## Y2Sc4O9 (space group Cm)
r2SCANh results
calculated largest energy gap near the Fermi level: 5.063 eV
calculated HOMO-LUMO gap: 5.063 eV

## TiPtSe4, substitutional indium on the titanium site (InTi) in a sheet, 1 in every 6 substituted
HSE results
remark: doubtful: it includes the strain energy of another functional's geometry
ΔE_sub: 3.36 eV

## ZrMoSeTe3 (space group P3m1), neutral vacancy on the molybdenum sublattice (VMo), 24 atoms/cell
optB86b-vdW results
DOS near EF (about ±0.4 eV): 0.666 states/eV per atom

## InBi (space group P42/mnm)
GGA-PBEsol results
average volume per atom: 40.2 A^3/atom
lab value: InBi (P4/nmm): volume 29.88 Å³/atom (diffraction)

## TiNb6Ga (space group Amm2), substitutional silicon on the gallium site (SiGa), 1 in every 4 substituted
GGA-PBEsol results
ΔE_sub: -0.33 eV

## Ta8W (space group I4/mmm), (100) surface, 14.7 Å film
HSE results
workfunction: 3.77 eV

## LaVO4 (space group P21/c), Rh substituting for V, 1 in 4
HSE results
calculated largest energy gap near the Fermi level: 2.720 eV
calculated HOMO-LUMO gap: 2.720 eV
lab value: LaVO4 (P21/c): optical gap 3.4 eV (roughly, from a Tauc plot that assumes an indirect gap, at room temperature, by diffuse reflectance, on a polycrystal)

## MnRe3Al2 (space group Amm2)
RPA@r2SCAN results
E_f: -0.23 eV/atom